| Crystal | Symmetry | System | Theory | Remark | Result | experiment |
|---|---|---|---|---|---|---|
| SnC | P3m1 | (11-20) surface, 7.2 Å film | GGA-PBE | - | E_vac − E_F 4.20 eV | - |
| beta-Si3N4 | P63/m | (0001) surface, 5.8 Å film | GGA-PBEsol | - | γ_surf 2.80 J/m² | Si3N4 (phase not stated): mean surface energy = 1.8 J/m² (clean powder) |
| W4SnMo3S16 | P-6m2 | - | PBE+D3(BJ) | - | ΔE_f -0.77 eV/atom | - |
| CuP₂ (copper phosphide) | P2₁/c, No. 14 | neutral P vacancy (5-fold site), 24-atom supercell, P-rich conditions | LDA | doubtful: it includes the strain energy of another functional's geometry | E_form 2.64 eV | - |
| KSbS2 | C2/c | (001) surface, 14.6 Å film | PET-OMAD-S (machine-learned potential) | - | γ_surf 0.19 J/m² | - |
| ZnO (zinc oxide) | - | (101̄0) slab, film thickness 11.2 Å | GGA-PBE | - | theoretical E_gap 0.91 eV | bulk ZnO (P63mc): band gap = 3.37 eV (powder, 10 K, photoluminescence) |
| Si2SnGe | P4/mmm | (110) surface, 8.2 Å film | GGA-PBEsol | doubtful: it includes the strain energy of another functional's geometry | γ_surf 0.56 J/m² | - |
| Pb₄TeS₃ | Pm3̄m, No. 221 | - | HSEsol | doubtful: it includes the strain energy of another functional's geometry | mixing enthalpy with respect to Fm3̄m PbS and Fm3̄m PbTe 79.78 meV/atom | - |
| CoNi intermetallic | Pmmn, No. 59 | (001) slab, film thickness 17.1 Å | GGA-PBEsol | - | DOS near E_F (about ±0.2 eV) 1.164 states/eV per atom; spin polarization near the Fermi level -73.75 %; largest atomic spin magnetic moment 1.944 μ_B | - |
| TaW intermetallic | Cmmm, No. 65 | - | GGA-PBE | - | ΔE_f -0.06 eV/atom | - |
| B20 NiSi | - | (001) slab, film thickness 4.5 Å | GGA-PBE | - | E_vac − E_F 4.72 eV | NiSi (Pnma): work function = 4.82 eV |
| chalcopyrite AgGaTe₂ | - | (110) slab, film thickness 8.9 Å | HSE06@PBE | - | theoretical E_gap 1.93 eV | bulk AgGaTe2 (chalcopyrite, I-42d): band gap = 1.32 eV (300 K) |
| Sr₂Zr₂Ir₄Ga intermetallic | C2/m, No. 12 | Hf atom occupying a Zr lattice site, doped with 25% hafnium | GGA-PBEsol | - | DOS near E_F (about ±0.4 eV) 0.611 states/eV per atom | - |
| molybdomenite (PbSeO₃) | - | isolated sheet, 1L | rev-vdW-DF2 | - | energy of cleavage 0.67 J/m² | - |
| AlBN₂ | R3m, No. 160 | (112̄0) slab, film thickness 5.7 Å | GGA-PBE | - | ionization potential (IP) 5.30 eV | - |
| Zr2N2ClBr | - | Bi substituting for Zr (site 1 of 2) in a sheet, 1 in 8 | r²SCAN | doubtful | CBM depth below vacuum 6.64 eV | - |